First-principles data

Calculations on TiSiC2 (space group P3m1, trigonal) (biaxial ε∥ = +2%, (0001) plane) with PET-OMat-S (machine-learned potential) yield a volume of 12 Å3/atom.
Calculations on GeSi2N4 (space group Pm) (-1.5% uniaxial strain along [100]) with DFT (PBEsol) yield a volume of 11 Å3/atom.
Calculations on Hf2Ge2TeO (space group P4mm) with DFT (PBE) yield a volume of 19 Å3/atom.
Calculations on NaAgO (space group I4/mmm, tetragonal) (initial space group I-4m2) with SevenNet-l3i5 (machine-learned potential) yield a volume of 18 Å3/atom. When NaAgO (I4/mmm) is measured, the volume is 17.43 Å³/atom (diffraction).
With r2SCAN meta-GGA, we obtain for LaTiO2S (space group P4/mmm) a volume of 15 Å3/atom.
With DFT (PBE), we obtain for In2GaTl2Sb5 (space group Imm2, orthorhombic) a volume of 36 Å3/atom.
Calculations on ω-titanium (biaxial ε∥ = +1.6%, (11-20) plane) with DFT (PBE) yield a volume of 18 Å3/atom. Experimentally, unstrained Ti (P63/mmc) has a volume of 17.66 Å³/atom (diffraction).
With MACE-MPA-0+D3(BJ) (machine-learned potential), we obtain for TiSnS4 (space group P-3m1) a volume of 20 Å3/atom.